Computed values

Q: What does PBE0 give for iodine incorporated on the chlorine sublattice in Sr₂HFCl₂ (P4̄m2) (1 of 16 replaced)?
A: The calculated widest DOS gap near the Fermi level EF is 6.225 eV and the calculated electronic gap between occupied and empty levels is 6.225 eV.

Task: estimate the LAK result for arsenic incorporated on the silicon sublattice (site 5 of 7) in SnSi₇ (P2/m) (1 of 28 replaced).
Answer: calculated widest DOS gap near the Fermi level EF 0.221 eV and calculated electronic gap between occupied and empty levels 0.000 eV

Q: What does DFT-HSE06 give for a neutral nitrogen vacancy defect (site 2 of 2) in YSc₂Ga₃N₆ (C2/m) (supercell of 36 atoms)?
A: The calculated widest DOS gap near the Fermi level EF is 1.359 eV and the calculated electronic gap between occupied and empty levels is 0.000 eV.

Q: What does DFT-HSE06 give for a neutral nitrogen vacancy defect in a sheet of GaBNP (supercell of 32 atoms)?
A: The calculated widest DOS gap near the Fermi level EF is 1.478 eV, the calculated electronic gap between occupied and empty levels is 0.831 eV, the total spin magnetic moment of the cell is 1 Bohr magnetons and the maximum spin magnetic moment on a single atom is 0.336 Bohr magnetons.

Task: estimate the DFT-HSE06 result for cobalt incorporated on the zinc sublattice (site 1 of 2) in ZnAs₂ (P2₁/c) (1 of 8 replaced).
Answer: calculated widest DOS gap near the Fermi level EF 0.818 eV, calculated electronic gap between occupied and empty levels 0.818 eV, total spin magnetic moment of the cell 3 Bohr magnetons and maximum spin magnetic moment on a single atom 2.388 Bohr magnetons
In experiments on undoped ZnAs2 (P21/c), the band gap is 0.92 eV.

Q: What does r2SCAN0 give for La₂MoO₆ (I4₁/acd)?
A: The calculated widest DOS gap near the Fermi level EF is 5.201 eV and the calculated electronic gap between occupied and empty levels is 5.201 eV.
In the lab, it shows an optical gap of 3.65 eV (at an unstated temperature, by reflection spectroscopy, on a powder).

Task: estimate the DFT-HSE06 result for europium incorporated on the aluminum sublattice (site 2 of 3) in Ga₅Al₃N₈ (R3m) (11.1% Eu doping) (remark: doubtful).
Answer: calculated widest DOS gap near the Fermi level EF 2.511 eV

Task: estimate the HSE06@PBE result for Mg₃Zn₅O₈ (Pm).
Answer: calculated widest DOS gap near the Fermi level EF 3.115 eV and calculated electronic gap between occupied and empty levels 3.115 eV

Q: What does LC-ωPBE give for Te substituting for P in CuPN2 (I-42d) (1 in 8) (remark: doubtful)?
A: The calculated widest DOS gap near the Fermi level EF is 6.033 eV.

Q: What does DFT-PBEsol give for antimony incorporated on the cadmium sublattice (site 1 of 2) in MgCd₃Se₂Te₂ (Cmm2) (1 of 12 replaced)?
A: The calculated widest DOS gap near the Fermi level EF is 0.986 eV and the calculated electronic gap between occupied and empty levels is 0.000 eV.

Task: estimate the DFT-PBEsol result for strontium incorporated on the calcium sublattice in pyrochlore Ca₂Ta₂O₇ (1 of 8 replaced).
Answer: calculated widest DOS gap near the Fermi level EF 2.264 eV and calculated electronic gap between occupied and empty levels 2.264 eV

Task: estimate the DD-RSH-CAM result for magnesium incorporated on the tantalum sublattice in Ta₂O₅ (Cmmm) (1 of 8 replaced) (remark: doubtful).
Answer: calculated widest DOS gap near the Fermi level EF 1.780 eV
As measured, undoped Ta2O5 (phase not stated) has a band gap of 4.2 eV (300 K).